Q: What does HSE06 give for Zn₂HfO₄ [Fd3̄m]?
A: The theoretical widest gap near the Fermi level is 4.220 eV and the theoretical gap between filled and empty levels is 4.220 eV.

Task: estimate the PET-MAD-S 1.6 (machine-learned potential) result for TaGeSi [P3₂12].
Answer: volume 15.0 Å³ per atom

Task: estimate the r2SCAN result for hexagonal close-packed osmium(101̄0) (slab thickness = 11.9 Å).
Answer: surface energy 3.69 J/m²

Task: estimate the PBEsol result for Te-site P (PTe) in MgZn₃S₃Te [P3m1] (1 out of 4).
Answer: substitution energy 0.36 eV

Task: estimate the PBE result for Si-site Al (AlSi) (site 1 of 2) in magnesium metasilicate (MgSiO₃) [Imm2] (1 out of 6).
Answer: substitution energy 1.12 eV

Q: What does PBEsol give for N-site C (CN) (next to 1 Ge) in cadmium germanium nitride (CdGeN₂) [P3m1] (5.56% C-doped)?
A: The density of states within about 0.4 eV of the Fermi level is 0.162 states/eV per atom.

Q: What does r2SCAN give for Ge₁₃Si₃ [P3m1]?
A: The theoretical widest gap near the Fermi level is 0.387 eV and the theoretical gap between filled and empty levels is 0.387 eV.

Task: estimate the AM05 result for Mg₁₄MoGa [Amm2].
Answer: density of states within about 0.4 eV of the Fermi level 0.543 states/eV per atom

Q: What does r2SCAN give for C40 chromium disilicide?
A: The volume is 11.6 Å³ per atom.
Experimentally, CrSi2 (P6222) has a volume of 12.02 Å³/atom (diffraction).

Q: What does PBE give for In4N3Sb [Pmm2] (remark: doubtful)?
A: The density of states within about 0.4 eV of the Fermi level is 0.166 states/eV per atom.

Q: What does PBE give for WMoSi₄(010) [Cmmm] (slab thickness = 15.7 Å)?
A: The density of states within about 0.2 eV of the Fermi level is 0.327 states/eV per atom.

Q: What does PBE+D3(BJ) give for an atomically thin sheet of Mo₂SSe₃ [Pmn2₁] (1L nanosheet) (remark: doubtful)?
A: The electron affinity is 4.00 eV.

Q: What does LDA give for InGaBAl3N6 [Cm] (remark: doubtful: it includes the strain energy of another functional's geometry)?
A: The energy of formation is -1.05 eV per atom.

Q: What does PBE+D3(BJ) give for an atomically thin sheet of 3R-indium monoselenide (2 ML)?
A: The cleavage energy is 0.32 J/m².

Q: What does PBEsol give for SrCo₂As₂(101) [I4/mmm] (slab thickness = 3.7 Å)?
A: The density of states within about 0.2 eV of the Fermi level is 0.842 states/eV per atom, the spin polarisation near the Fermi level is -62.50 % and the largest spin moment on one atom is 0.827 μB.

Task: estimate the optB88-vdW result for a sheet of Mo3SSe5 [Cm] (1 layer) (remark: doubtful: it includes the strain energy of another functional's geometry).
Answer: energy of formation -0.63 eV per atom

Q: What does PBEsol give for V₆GaSi [Pm3̄] (remark: doubtful)?
A: The density of states within about 0.4 eV of the Fermi level is 1.288 states/eV per atom.

Q: What does r2SCAN give for HgZn₅Te₆(010) [Cm] (slab thickness = 13.0 Å)?
A: The surface energy is 0.31 J/m².

Q: What does HSE03 give for the (010) surface of silica (SiO₂) [Pna2₁] (slab thickness = 14.3 Å)?
A: The ionization potential is 9.12 eV.
Measurements on SiO2 (amorphous) find an ionisation energy of 9.4 eV.

Task: estimate the LDA result for CuAl₅ [Cmmm].
Answer: density of states within about 0.2 eV of the Fermi level 0.366 states/eV per atom

Q: What does PBEsol give for HfZr₂Ti₃N₆(100) [C2/m] (slab thickness = 9.3 Å)?
A: The surface energy is 2.67 J/m².

Task: estimate the LDA result for BaCuP(112̄0) [P6₃/mmc] (slab thickness = 6.1 Å).
Answer: mean distance to the nearest neighbour 2.529 Å, distance between the film's outermost nuclei 4.408 Å and shortest distance between two atoms 2.224 Å

Q: What does PBEsol give for O-site Cl (Cl_O) (next to 1 Ir and 2 Nb) in Ir₂NbVO₈ [Pmmm] (1 out of 16)?
A: The substitution energy is 3.67 eV.

Task: estimate the r2SCAN result for Al₂InGaTe₂Se₂ [C2] (remark: doubtful: it includes the strain energy of another functional's geometry).
Answer: energy of formation -0.39 eV per atom